{"compound": "AlB4N5", "space_group": "No. 119", "system": "-1.5% (001) biaxial strain", "method": "r2SCAN", "lattice parameter a [Å]": 2.605, "unit-cell parameter c [Å]": 19.29, "density ρ [g/cm^3]": 3.560, "average nearest-neighbor distance ⟨d_NN⟩ [Å]": 1.600, "shortest center-to-vertex distance in the Al coordination polyhedron [Å]": 1.802, "maximum first-shell Al–neighbour separation r_max [Å]": 1.802}
{"compound": "TiSnPtSe6", "space_group": "No. 149", "method": "PBEsol+DMFT", "maximum long-time d-shell magnetic moment in the paramagnetic phase [μ_B]": 0.068, "largest instantaneous d-shell magnetic moment [μ_B]": 1.419}
{"compound": "ordered Zr0.5Ti0.5Te2", "space_group": "No. 12", "system": "pressure: 3 GPa", "method": "r2SCAN+D3(BJ)", "lattice parameter a [Å]": 14.35, "cell length b [Å]": 3.798, "unit-cell parameter c [Å]": 6.612, "density ρ [g/cm^3]": 6.729, "average nearest-neighbor distance ⟨d_NN⟩ [Å]": 2.779, "shortest center-to-vertex distance in the Ti coordination polyhedron [Å]": 2.766}
{"compound": "TiMoGe2Si2", "space_group": "No. 38", "method": "SevenNet-l3i5 (machine-learned potential)", "atomic volume [Å^3/atom]": 14.8}
{"compound": "SrLaAgSSe2", "space_group": "Cmcm", "method": "PBEsol", "m_e* [mₑ]": 0.86}
{"compound": "CoIrSb2Te2", "space_group": "No. 4", "method": "HSE06", "E_f [eV/atom]": -0.39}
{"compound": "Hf2MoCu", "space_group": "No. 123", "system": "lattice fixed to that of Hf2MoPt", "method": "TM", "density of electronic states g(E) within roughly 0.2 eV on either side of the Fermi level [states/eV per atom]": 0.906, "average Fermi velocity [10⁵ m/s]": 3.928}
{"compound": "zinc-blende cadmium(II) telluride", "space_group": "No. 216", "system": "+2% biaxial (110) strain at constant perpendicular cell length", "method": "r2SCAN", "strain-induced change in total energy [meV atom⁻¹]": 7.810, "mean in-plane stress σ_∥ (positive = tensile) [GPa]": 1.694}
{"compound": "LaGa3Al", "space_group": "No. 107", "method": "PET-OMAD-S (machine-learned potential)", "remark": "doubtful: it relaxed to a cell whose proportions differ from the given one's by over 8%; without LO-TO splitting", "highest-frequency Γ mode without LO–TO splitting [cm^-1]": 322}
{"compound": "elemental selenium", "space_group": "No. 5", "experiment": "Se (grey selenium): band gap = 1.8 eV (300 K)", "method": "HSE06", "remark": "doubtful: the result may owe much to the strain of another method's geometry", "computed VBM–CBM gap [eV]": 1.06}
{"compound": "V2In", "space_group": "No. 139", "method": "r2SCAN", "phonon contribution to the basal-plane electrical resistivity at 300 K [micro-ohm cm]": 11.86, "phonon-limited resistivity along the c axis at 300 K [micro-ohm cm]": 78.37, "electron-phonon coupling strength λ": 0.271, "average distance an electron travels between collisions at 300 K [nm]": 7.453}
{"compound": "tetragonal BaO2", "space_group": "I4/mmm", "system": "-2% uniaxial strain along [100]", "method": "GAM", "computed lowest direct band-gap energy E_dir [eV]": 2.364}
{"compound": "KLiCu2Br4", "space_group": "No. 23", "system": "[010] axis strained uniaxially by +1%", "method": "HSE06", "computed VBM–CBM gap [eV]": 3.47}
{"compound": "ordered CdS0.4Te0.6", "space_group": "No. 44", "method": "HSE06", "computed VBM–CBM gap [eV]": 1.16}
{"compound": "AuHg2GaTe4", "space_group": "No. 121", "method": "MACE-MPA-0 (machine-learned potential)", "wavenumber of the lowest-lying optical phonon at the Brillouin zone centre (negative if imaginary) [cm^-1]": 21.22}
{"compound": "TiV2Ir", "space_group": "No. 131", "method": "r2SCAN", "phonon contribution to the basal-plane electrical resistivity at 300 K [micro-ohm cm]": 33.72, "phonon-limited resistivity along the c axis at 300 K [micro-ohm cm]": 22.97, "electron-phonon coupling strength λ": 0.403, "average distance an electron travels between collisions at 300 K [nm]": 4.415}
{"compound": "Y2AuPd", "space_group": "No. 225", "method": "MS2", "atomic volume [Å^3/atom]": 22.0}
{"compound": "indium(II) sulfide", "space_group": "No. 58", "system": "-3.6% (100) biaxial strain", "experiment": "unstrained InS (Pnnm): volume = 23.29 Å³/atom (diffraction)", "method": "PBEsol", "atomic volume [Å^3/atom]": 23.2}
{"compound": "NaHTe", "space_group": "C2", "method": "r2SCAN", "remark": "doubtful", "hole conductivity effective mass (directional harmonic mean) [mₑ]": 0.999}
{"compound": "tetragonal zircon bismuth vanadium tetraoxide", "system": "[100] axis strained uniaxially by +0.8%", "experiment": "unstrained BiVO4 (I41/amd): volume = 14.63 Å³/atom (diffraction)", "method": "MACE-MPA-0 (machine-learned potential)", "atomic volume [Å^3/atom]": 14.9}
{"compound": "M'-yttrium orthotantalate", "space_group": "No. 13", "system": "+1.5% shear, axes [010] and [100]", "method": "PBEsol", "wavenumber of the lowest-lying optical phonon at the Brillouin zone centre (negative if imaginary) [cm^-1]": 118.5}
{"compound": "CdZn7S7Se", "space_group": "No. 156", "method": "PBEsol", "θ_D^el [K]": 318.4}
{"compound": "Ba4Se2BrCl3", "space_group": "No. 8", "system": "lattice fixed to that of Sr4Se2BrCl3", "method": "r2SCAN+SOC", "computed VBM–CBM gap [eV]": 3.20}
{"compound": "ordered WS1.5Te0.5", "space_group": "No. 44", "method": "vdW-DF-C09", "remark": "doubtful: it includes the strain energy of another functional's geometry", "E_f [eV/atom]": -0.75}
{"compound": "Sr3Bi2O8", "space_group": "R-3m", "method": "r2SCAN", "atomic volume [Å^3/atom]": 16.9}
{"compound": "K3SbTe3", "space_group": "R3m", "method": "GW (G₀W₀@r2SCAN)", "computed lowest direct band-gap energy E_dir [eV]": 1.969}
{"compound": "Ti6HfNb2In3", "space_group": "No. 65", "system": "-2.4% (001) biaxial strain", "method": "PBEsol", "density of electronic states g(E) within roughly 0.4 eV on either side of the Fermi level [states/eV per atom]": 1.132, "strain-induced change in total energy [meV atom⁻¹]": 9.484, "mean in-plane stress σ_∥ (positive = tensile) [GPa]": -3.489}
{"compound": "Lu2Al2GaN5", "space_group": "R-3m", "system": "-2.4% uniaxial strain along [1-100]", "method": "PBEsol", "static relative permittivity": 40.4}
{"compound": "GaAl5P3As3", "space_group": "No. 25", "system": "lattice fixed to that of GaAl5P3Sb3", "method": "LDA", "computed VBM–CBM gap [eV]": 0.93}
{"compound": "Sc3MgGa2", "space_group": "No. 123", "system": "lattice fixed to that of Sc3ZnGa2", "method": "PET-OMAD-S (machine-learned potential)", "remark": "without LO-TO splitting", "highest-frequency Γ mode without LO–TO splitting [cm^-1]": 301}
{"compound": "ScInSe2", "space_group": "No. 194", "system": "-2% (0001) biaxial strain", "method": "PET-OMat-S (machine-learned potential)", "remark": "without LO-TO splitting", "highest-frequency Γ mode without LO–TO splitting [cm^-1]": 290}
{"compound": "niobium gallium carbide MAX phase", "space_group": "No. 194", "system": "+0.75% (0001) biaxial strain", "method": "mBEEF", "atomic volume [Å^3/atom]": 14.3}